Simulation summary

1. AlSbO3 (C2/m): GGA-PBE calculated band-gap energy 3.26 eV
2. Li₂BaSrI₆ (Amm2): HSE06 hybrid DFT calculated band-gap energy 4.10 eV
3. SrMg₂Sb₂ (P3̄m1): r2SCAN+rVV10 calculated band-gap energy 1.30 eV
4. Ti₂TaCo₆Ge₃ (Immm): r2SCAN meta-GGA calculated band-gap energy 0.00 eV
5. K₃La₃Te₂S₄ (R3̄m): HSE06 hybrid DFT calculated band-gap energy 1.76 eV
6. Li₃Mn₂RhP₃ (P4/nmm): r2SCAN meta-GGA calculated band-gap energy 0.00 eV
7. RbNi₂As₄ (I4/mmm): r2SCAN+rVV10 calculated band-gap energy 0.00 eV
8. Sr₂AgAuP₂ (Pmma): HSE06 with spin-orbit coupling calculated band-gap energy 0.33 eV
9. Rb5AuSn4 (Cc): HSE06 hybrid DFT calculated band-gap energy 1.32 eV
10. CsCdBr₃ (caesium cadmium bromide) (Imma): HSE06 hybrid DFT calculated band-gap energy 1.96 eV [measured: CsCdBr3 (P63/mmc): optical gap = 4.1 eV (experimental value quoted from earlier work)]
11. MoSeI (F-43m): HSE06 hybrid DFT calculated band-gap energy 1.72 eV
12. K₂LiInSb₂ (Ibam): HSE06 hybrid DFT calculated band-gap energy 0.98 eV
13. SeBr₂ (selenium(II) bromide) (Pnn2): HSE06 hybrid DFT calculated band-gap energy 2.09 eV
14. AlGeSbO6 (P312): r2SCAN meta-GGA calculated band-gap energy 2.28 eV
15. CaBe₄CdAs₄ (P3̄m1): HSE06 hybrid DFT calculated band-gap energy 0.83 eV
16. CaTiO3 (P4mm): r2SCAN meta-GGA calculated band-gap energy 2.62 eV [measured: CaTiO3 (orthorhombic perovskite, Pnma): band gap = 3.62 eV (powder, 300 K, UV-vis diffuse reflectance)]
17. Rb₃GaP₂ (Immm): r2SCAN meta-GGA calculated band-gap energy 1.02 eV
18. MnPd₃O₄ (Cmmm): HSE06 hybrid DFT calculated band-gap energy 1.44 eV
19. AgPbSF (Cmme): HSE06 hybrid DFT calculated band-gap energy 1.77 eV
20. Hf₂Nb₃Ir₃ (P6₃/mcm): r2SCAN meta-GGA calculated band-gap energy 0.00 eV
21. Li₃CuO₂ (P4₂/mcm): HSE06 hybrid DFT calculated band-gap energy 3.13 eV
22. Li₂CuVS₄ (P4̄2m): HSE06 hybrid DFT calculated band-gap energy 2.20 eV
23. Zr₃N₂Se₂I₂ (P3̄m1): HSE06 hybrid DFT calculated band-gap energy 0.78 eV
24. Al3O3N (Imm2): r2SCAN+D4 calculated band-gap energy 4.02 eV
25. Ba₂Ni₂Cl (P6̄m2): r2SCAN meta-GGA calculated band-gap energy 0.00 eV
26. Cs₂AgVTe₄ (Fddd): GGA-PBE calculated band-gap energy 0.43 eV
27. Pr₃Cr₄Si₆C₂ (Cmmm): GGA-PBE (remark: 4f levels left out) calculated band-gap energy 0.00 eV
28. CsAg2F7 (C2/c): HSE06 hybrid DFT calculated band-gap energy 3.05 eV
29. KScTe2 (R-3m): HSE06 hybrid DFT calculated band-gap energy 1.61 eV
30. Ca₂BiF₇ (Fmm2): HSE06 hybrid DFT calculated band-gap energy 7.02 eV
31. LiLa₂SbN₄ (I4̄): r2SCAN+rVV10 calculated band-gap energy 2.34 eV
32. Rb₃YF₆ (P2₁/c): HSE06 hybrid DFT calculated band-gap energy 8.43 eV